First-principles data

CaBeAlSiAs (P3m1) by r²SCAN → cell volume per atom 19.6 Å^3/atom
ThGe (Fm-3m) by r²SCAN → cell volume per atom 28.3 Å^3/atom; vs observed: volume 27.63 Å³/atom (diffraction)
TlAlO3 (Pnma) by r²SCAN → cell volume per atom 10.3 Å^3/atom
LuAlO3 (P63/mmc) by HSE → cell volume per atom 11.3 Å^3/atom
MgO (Fm-3m) by r2SCAN+rVV10 → cell volume per atom 9.2 Å^3/atom; vs observed: volume 9.34 Å³/atom (diffraction)
La8YCd (P4/m) by r²SCAN → cell volume per atom 35.1 Å^3/atom
YB (R-3m) by r2SCAN+rVV10 → cell volume per atom 16.8 Å^3/atom
MnSnGeO6 (P42nm) by r2SCAN+U → cell volume per atom 10.2 Å^3/atom
Ca3PrGe4 (Pmm2) by MS2 → cell volume per atom 24.5 Å^3/atom
Ge5P6Se5 (Pm) by r2SCAN+rVV10 → cell volume per atom 22.7 Å^3/atom
KBa2InTe3 (R3m) by r2SCAN+rVV10 → cell volume per atom 41.8 Å^3/atom
zinc-blende AlP (F-43m) by HSE06+D3 → cell volume per atom 19.9 Å^3/atom
ScCuAl4 (I4/mmm) by r²SCAN → cell volume per atom 15.7 Å^3/atom
TaNb5Sn2 (P-4m2) by r²SCAN → cell volume per atom 18.6 Å^3/atom
Lu7ThV5Re2OsB32 (Pm) by r²SCAN → cell volume per atom 9.9 Å^3/atom
Pb4Bi3Fe2Cr3O16 (Cm) by r2SCAN+U → cell volume per atom 14.8 Å^3/atom
Li2HgSiSe4 (Pmn21) by r2SCAN+rVV10 → cell volume per atom 23.7 Å^3/atom
Cu2MgO4 (I41/a) by r²SCAN → cell volume per atom 9.6 Å^3/atom
Y2ZnO2 (I4/mmm) by r²SCAN → cell volume per atom 18.1 Å^3/atom
W2B3 (R-3m) by r2SCAN+rVV10 → cell volume per atom 10.1 Å^3/atom
ThPa3C4 (Cmmm) by GGA-PBEsol → cell volume per atom 16.5 Å^3/atom
ErSiS (P3m1) by r²SCAN → cell volume per atom 20.4 Å^3/atom
ordered SnTe0.5Se0.5 (P21) by r2SCAN+rVV10 → cell volume per atom 29.9 Å^3/atom
Ti3Po2O10 (P-4m2) by HSE → cell volume per atom 11.5 Å^3/atom